formula, space group, method, atomic volume [Å³/atom], experiment
Mg₃BN₃, "P6₃/mmc, #194", MACE-MPA-0 (machine-learned potential), 12.6, volume = 12.46 Å³/atom (diffraction)